Computed values

r2SCAN+rVV10 run on brucite Mg(OH)₂ (space group P-3m1, No. 164), NM calculation finished: mean atomic volume = 7.8 Å³ per atom; vs measured: Mg(OH)2 (P-3m1): volume = 8.15 Å³/atom (diffraction)